Calculated properties

Formula	Symmetry	Theory	Result	observed
Rb3TeO3F3	R3	MS0	mean atomic volume 19.4 A^3/atom	-
SrInN	P4/nmm	MACE-MPA-0 (machine-learned potential)	minimum optical phonon frequency ω_min at the Γ point (imaginary modes negative) 60.66 cm⁻¹	-
rhombohedral MgBr2	R-3m	PET-MAD-S 1.6+D3(BJ) (machine-learned potential)	formation energy from the elements -1.92 eV per atom	MgBr2 (P-3m1): formation enthalpy -524.2 kJ/mol (powder, 298 K, solution calorimetry)
Y6SnSiC2	Fm-3m	MACE-MPA-0 (machine-learned potential)	speed of sound (longitudinal, polycrystalline) 5.681 km s⁻¹; isotropic aggregate V_S 3.420 km s⁻¹; Debye temperature from elastic wave velocities 396.7 K	-
orthorhombic Nb2O5	Pmmn	rev-vdW-DF2	mean atomic volume 14.2 A^3/atom	Nb2O5 (C2/c): volume 11.91 Å³/atom (diffraction)
orthorhombic ordered Hg0.75Zn0.25Se0.5Te0.5	Amm2	PET-OMAD-S (machine-learned potential)	K_0 47 GPa	-
HfPtSi	P-62m	TPSS	calculated E_g 0.00 eV	-
orthorhombic In2Al2N3P	Pmm2	DFT (PBEsol)	formation energy from the elements -0.46 eV per atom	-